Computed values

With DFT (r2SCAN), we obtain for B4C (Cm, No. 8) a theoretical E_gap of 3.22 eV. In experiments on B4C (icosahedral, R-3m), the band gap is 2.0 eV.

With r2SCAN+rVV10, we obtain for CoBiSb2 (Immm, No. 71) a theoretical E_gap of 0.00 eV.

Calculations on Ge2Si2BrCl (P-3m1, No. 164) with hybrid DFT (HSE06) yield a theoretical E_gap of 1.29 eV.

Calculations on BSO4F (R3) with GW (G0W0 from r2SCAN) yield a theoretical E_gap of 11.31 eV.

Calculations on Pd12P2H5 (Pmm2) with DFT (r2SCAN) yield a theoretical E_gap of 0.00 eV.

With hybrid DFT (HSE06), we obtain for LaSc(BO3)2 (R-3, No. 148) a theoretical E_gap of 6.66 eV.

Calculations on chalcopyrite Ga0.5Al0.5N (start: r²SCAN) with GW (G0W0 from r2SCAN) yield a theoretical E_gap of 4.72 eV.

With hybrid DFT (HSE06), we obtain for GaAsSe4 (I-4, No. 82) a theoretical E_gap of 1.48 eV.

Calculations on CaPtO2 (C2/m, No. 12) with hybrid DFT (HSE06) yield a theoretical E_gap of 3.18 eV.

Calculations on CsGeSb (Pnma, No. 62) with hybrid DFT (HSE06) yield a theoretical E_gap of 2.27 eV.

Calculations on Li3Sc2Ni2Zn3Sb5 (Imm2, No. 44) with hybrid DFT (HSE06) yield a theoretical E_gap of 0.33 eV.

Calculations on Ba4SrTiNb2O12 (R-3m, No. 166) with hybrid DFT (HSE06) yield a theoretical E_gap of 3.92 eV.

Calculations on Li4Hg2P2Se (P-3m1, No. 164) with r2SCAN+rVV10 yield a theoretical E_gap of 0.11 eV.

With hybrid DFT (HSE06), we obtain for Be2PN3 (Imm2, No. 44) a theoretical E_gap of 4.08 eV.

Calculations on Hg2AuAlTe4 (I-42m, No. 121) with hybrid DFT (HSE06) yield a theoretical E_gap of 0.52 eV.

Calculations on monoclinic GaAlO3 with DD-RSH-CAM with spin-orbit coupling yield a theoretical E_gap of 6.95 eV. When GaAlO3 (alloy, R-3c) is measured, the band gap is 6.45 eV (film, XPS energy-loss onset).

With DFT (r2SCAN), we obtain for Rb2CuTaTe4 (Fddd, No. 70) a theoretical E_gap of 1.64 eV.

With hybrid DFT (HSE06), we obtain for NaLiTe (Pnma) a theoretical E_gap of 3.23 eV.

With hybrid DFT (HSE06), we obtain for hübnerite (MnWO4) a theoretical E_gap of 3.53 eV.

Calculations on Mn2GaGe2N5 (C222, No. 21) with hybrid DFT (HSE06) yield a theoretical E_gap of 2.38 eV.

Calculations on Be5O2N2 (P63/mmc) with DD-RSH-CAM yield a theoretical E_gap of 7.62 eV.

With hybrid DFT (HSE06), we obtain for K6LiCoTa4O12F6 (P-3m1, No. 164) a theoretical E_gap of 4.17 eV.

Calculations on CuSc2AsS2 (R3m, No. 160) with HSEsol yield a theoretical E_gap of 0.55 eV.

With hybrid DFT (HSE06), we obtain for NdCrB4 (Pbam, No. 55) (remark: 4f levels left out) a theoretical E_gap of 0.00 eV.

With DD-r2SCANH with spin-orbit coupling, we obtain for KTlGa2Te3 (C2/m, No. 12) a theoretical E_gap of 1.41 eV.

Calculations on Ge3SiS8 (P21/m) with optB86b-vdW yield a theoretical E_gap of 1.26 eV.

With hybrid DFT (HSE06), we obtain for RuOCl4 (I4, No. 79) a theoretical E_gap of 2.05 eV.

With TASK, we obtain for MgGe2B12 (C2/m, No. 12) a theoretical E_gap of 2.54 eV.

With hybrid DFT (HSE06), we obtain for Li5Ag2CuMg4Ge4Te16 (P2, No. 3) a theoretical E_gap of 1.58 eV.

With hybrid DFT (HSE06), we obtain for SnTc2O8 (P-3, No. 147) a theoretical E_gap of 1.84 eV.

Calculations on Sb3O3(BO3) (P63/m, No. 176) with hybrid DFT (HSE06) yield a theoretical E_gap of 4.72 eV.

Calculations on orthorhombic YF3 (Pnma, No. 62) with evGW0 yield a theoretical E_gap of 12.79 eV.